First-principles data

ordered Ge0.5Si2.5N4 in Pm, #6 (-0.5% (010) biaxial strain) was studied in PET-OMat-S (machine-learned potential), where its energy relative to the unstrained cell equals 0.822 meV/atom and its mean in-plane stress, positive in tension equals -2.468 GPa.
InTe-II was studied in PBE+D3(BJ), where its volume equals 29.6 Å³/atom. In the lab, it shows a volume of 29.22 Å³/atom (diffraction).
CoNa2GeO4 in Pmn2_1, #31 (under biaxial strain of +2% in the (100) plane, other dimensions fixed) was studied in PBEsol (remark: doubtful), where its energy relative to the unstrained cell equals 5.063 meV/atom.
Co3Mn5N2 in Pmm2, #25 was studied in PET-OMat-S (machine-learned potential), where its lowest optical phonon at the zone centre (negative if imaginary) equals 103.5 cm⁻¹.
Within PBEsol, Sn2CuNi in P-3m1, #164 is found to have a volume of 17.4 Å³/atom.
AlB2-type YSi2 was studied in PBEsol, where its density of states within about 0.2 eV of the Fermi level equals 0.618 states/eV per atom.
Cs2LiInCl6 in R-3m was studied in LDA, where its hole mass (harmonic mean over directions) equals 1.332 m_e.
ordered In0.5Ga0.25Al0.25N in Cm, #8 (-1% (001) biaxial strain) was studied in SevenNet-l3i5 (machine-learned potential), where its energy relative to the unstrained cell equals 2.128 meV/atom and its mean in-plane stress, positive in tension equals -2.548 GPa.
Within PBEsol, Al4GaInAs6 in C222, #21 (+1.2% (001) biaxial strain) is found to have a volume of 24.0 Å³/atom.
antifluorite PbMg2 (8 GPa) was studied in r2SCAN, where its calculated band gap equals 0.17 eV.
Within rVV10, FeC2N2S2 in P-1, #2 (under biaxial strain of +1.6% in the (001) plane, other dimensions fixed) is found to have a mean distance to the nearest neighbour of 1.421 Å, a shortest distance from C to its first shell of neighbours of 1.177 Å and a longest distance from C to its first shell of neighbours of 1.177 Å.
ordered NbW0.5Mo0.5O4 in Pmmm, #47 was studied in PBE (remark: doubtful: it includes the strain energy of another functional's geometry), where its formation energy equals -2.14 eV/atom.
Within PBEsol, Cd3PAs in P-6m2, #187 is found to have a volume of 25.1 Å³/atom.
1T-PtSe2 in P-3m1 was studied in LDA, where its density of states within about 0.2 eV of the Fermi level equals 0.256 states/eV per atom.
PbZrSr2O6 in P4/mmm, #123 was studied in WC, where its formation energy equals -2.56 eV/atom.
ordered In0.5Ga0.5As0.5Sb0.5 in R3m, #160 (+1% (0001) biaxial strain) was studied in PBE, where its volume equals 30.3 Å³/atom.
Fe2LaBaO6 in Fm-3m, #225 was studied in LDA, where its net magnetic moment equals 0.61 μB/atom.
Ni4TiZrSi4 in Cmmm was studied in MACE-MPA-0 (machine-learned potential), where its formation energy equals -0.75 eV/atom.
zinc-blende ZnS in F-43m, #216 (uniaxially strained by +0.75% along [111]) was studied in HSE06@PBE, where its calculated smallest direct gap equals 3.360 eV. Experiment gives unstrained ZnS (zincblende, F-43m) a band gap of 3.7 eV (300 K).
CsPbClBr2 in P4/mmm was studied in r2SCAN, where its hole mass (harmonic mean over directions) equals 0.199 m_e.
Within PBE, Lu2YFe in Pnma is found to have a volume of 24.2 Å³/atom.
Si5CGe4 in Imm2 (+0.5% biaxial strain in the (001) plane) was studied in MACE-MPA-0 (machine-learned potential), where its volume equals 19.3 Å³/atom.
Hf3SiO8 in Pmm2, #25 was studied in PBEsol (remark: doubtful), where its hole mass (harmonic mean over directions) equals 1.295 m_e.
ordered YSc1.5Al0.5N3 in Cm, #8 was studied in SCAN, where its mean electron effective mass equals 0.28 m_e.
Within HSEsol, a sheet of PbSe (+2.4% biaxial strain in its plane) is found to have a calculated band gap of 1.89 eV.
Within PBEsol, In2EuAs2 in P6_3/mmc, #194 (uniaxially strained by +1% along [1-100]) is found to have a net magnetic moment of 1.40 μB/atom. In the lab, unstrained In2EuAs2 (P63/mmc) shows a saturation moment per atom of 1.38 μB (single crystal, in a saturating field, 2 K, magnetization isotherm).
Within r2SCAN, Pd3YGe in P4mm, #99 (+3% (001) biaxial strain) is found to have a volume of 18.7 Å³/atom.
ordered Al0.5In0.5N in Cm, #8 (-0.75% (001) biaxial strain) was studied in vdW-DF2, where its calculated smallest direct gap equals 1.488 eV. As measured, Al0.5In0.5N (alloy, wurtzite, P63mc) has an optical gap of 2.56 eV (film, sputtered on sapphire, degenerate n-type 10^20-10^21 cm-3, Burstein-Moss shifted).
Within PBE+U, VCr2CoO6 in C2, #5 is found to have a largest spin moment on one atom of 2.940 μB.
Within PBE, Ti2TaN3 in P-6m2, #187 is found to have a density of 8.589 g/cm³, a mean distance to the nearest neighbour of 2.177 Å, a lattice constant a of 2.927 Å, a lattice constant c of 8.304 Å and a mean distance from the Ti site to its 6 nearest neighbours of 2.176 Å.
Within HSE06@PBE, BeMgSe2 in R-3m, #166 is found to have a calculated smallest direct gap of 2.271 eV.
Ni3Pt3Fe2 in P4mm, #99 was studied in EAM (force field), where its elastic constant C44 equals 97.19 GPa, its Poisson's ratio (Hill average) equals 0.370, its longitudinal speed of sound in a polycrystal equals 4.163 km/s, its transverse speed of sound in a polycrystal equals 1.889 km/s and its elastic Debye temperature equals 275.4 K.